Calculated properties

We ran r2SCAN+U on KMnAlO4 in P2/m and found that its net magnetic moment μ is 0.00 μ_B/atom.
When orthorhombic LiCoVO4 in Imma, No. 74 is calculated with r2SCAN, the D_calc is 4.33 g cm⁻³, the ΔE vs. competing phases is -1 meV atom⁻¹ and the cohesive energy is 5.37 eV per atom. When LiCoVO4 (spinel, Fd-3m) is measured, the density is 4.24 g/cm³ (powder, X-ray density, X-ray diffraction).
We ran r2SCAN on Ni2VO4F in I41/amd (bands: r2scan) and found that its energy width W of the d bands nearest the Fermi level is 1.57 eV, its largest transfer integral within the frontier d-band manifold is 0.185 eV and its frontier d-level spread is 0.25 eV.
When AcPtSb in F-43m is calculated with HSE06, the computed energy gap is 0.00 eV.
When trigonal NaIO4 in P3_121, No. 152 is calculated with PBE, the net magnetic moment μ is 0.00 μ_B/atom.
We ran r2SCAN on K2(OH)Br in P21/m and found that its net magnetic moment μ is 0.00 μ_B/atom.
We ran r2SCAN+rVV10 on tetragonal KLiNiSe2 in I-4m2, No. 119 and found that its formation energy per atom is -0.94 eV per atom.
When tetragonal Tl2CdCoF6 in P4/mmm, No. 123 is calculated with r2SCAN+U, the net magnetic moment μ is 0.00 μ_B/atom.
When cubic Bi2O3 in P2_13, No. 198 is calculated with r2SCAN+rVV10, the K0 is 43 GPa. In experiments on Bi2O3 (alpha, monoclinic, P21/c), the bulk modulus is 85.4 GPa (powder, 300 K, high-pressure synchrotron XRD).
When tetragonal LaIr2SnSi in P4/nmm, No. 129 is calculated with r2SCAN, the net magnetic moment μ is 0.00 μ_B/atom.
We ran r2SCAN on hexagonal YMnGa in P-62m, No. 189 and found that its E(lowest collinear) − E(noncollinear) is 22.2 meV per magnetic atom, its energy gain of noncollinear order at fixed geometry is 25.3 meV per magnetic atom, its stabilisation energy of non-coplanar magnetic order with respect to the lowest-energy planar or collinear order is 0.0 meV per magnetic atom, its energy gain of the lowest magnetic state found (collinear or noncollinear) over the trial's own order is 22.2 meV per magnetic atom, its spin-spin angle θij of the nearest noncollinear pair is 117 deg and its m_net per magnetic atom (spins free to rotate) is 0.00 μ_B.
We ran r2SCAN on TiNbC2 in R-3m and found that its formation energy per atom is -0.82 eV per atom.
We ran r2SCAN on hexagonal Ta2NbB6 in P6/mmm, No. 191 and found that its computed energy gap is 0.00 eV.
We ran PBEsol+DMFT at 600 K, paramagnetic on cubic CoS in F-43m, No. 216 (double counting: following, kelvin: 600) and found that its energy gap from paramagnetic DMFT is 1.7 eV, its largest screened local moment along one axis from paramagnetic DMFT is 2.7 μ_B and its largest DMFT instantaneous local moment m_inst along the spin quantisation axis is 2.76 μ_B.
When tetragonal K2SnTe5 in I4/mcm, No. 140 is calculated with HSEsol, the net magnetic moment μ is 0.00 μ_B/atom.
We ran PBE on cubic Dy3Au8In5 in Pm-3m, No. 221 and found that its K0 is 80 GPa.
When orthorhombic Ba2MnTcO6 in Pmn2_1, No. 31 is calculated with r2SCAN+U, the formation energy per atom is -2.46 eV per atom.
When rhombohedral AgTaO3 in R-3, No. 148 is calculated with PBEsol, the formation energy per atom is -2.00 eV per atom.
When RbMnIO6 in P312 is calculated with r2SCAN, the formation energy per atom is -1.24 eV per atom.
We ran r2SCANh on tetragonal Mg2PtH4 in I4/mmm, No. 139 and found that its V/N is 10.3 A^3/atom.
We ran r2SCAN on trigonal ZrCu2P2 in P-3m1, No. 164 and found that its formation energy per atom is -0.78 eV per atom.
We ran r2SCAN on rhombohedral LuYBi2 in R-3m, No. 166 and found that its V/N is 30.7 A^3/atom.
When tetragonal FePaO4 in I4_1/amd, No. 141 is calculated with r2SCAN+U, the K0 is 199 GPa.
When orthorhombic HfVMo in Imma, No. 74 is calculated with PBE, the formation energy per atom is -0.14 eV per atom.
We ran r2SCAN on orthorhombic Co2FeInSe4 in I2_12_12_1, No. 24 and found that its lowest energy among non-FM spin configurations, referenced to FM is -78 meV per magnetic atom.
We ran r2SCAN+U on Li6Ni5Al8O20 in Cm and found that its computed smallest direct band-gap energy Eg,dir is 3.85 eV.
We ran r2SCAN on cubic Mg2NiGa in F-43m, No. 216 and found that its formation energy per atom is -0.12 eV per atom.
We ran r2SCAN on cubic La2AgIn in Fm-3m, No. 225 and found that its D_calc is 6.96 g cm⁻³, its ΔE vs. competing phases is 18 meV atom⁻¹, its cohesive energy is 3.73 eV per atom and its DOS(EF) is 0.83 per eV per atom.
We ran r2SCAN on monoclinic Mn2F5 in C2/c, No. 15 and found that its formation energy per atom is -2.87 eV per atom.
We ran r2SCAN on orthorhombic EuMgSi in Pnma, No. 62 and found that its net magnetic moment μ is 2.33 μ_B/atom. In the lab, it shows a saturation moment per atom of 2.3 μB (powder, 3 K, vibrating sample magnetometry).
When orthorhombic K2HfF6 in Cmcm, No. 63 is calculated with r2SCAN+rVV10, the formation energy per atom is -3.76 eV per atom.
When tetragonal Mg2TiPt3 in P4/mmm, No. 123 is calculated with r2SCAN, the highest magnetic moment on any atom is 0.56 μ_B, the μ0M is 0.00 T, the magnitude of the spin polarization at the Fermi level is 0.0 % and the lowest energy among non-FM spin configurations, referenced to FM is -1 meV per magnetic atom.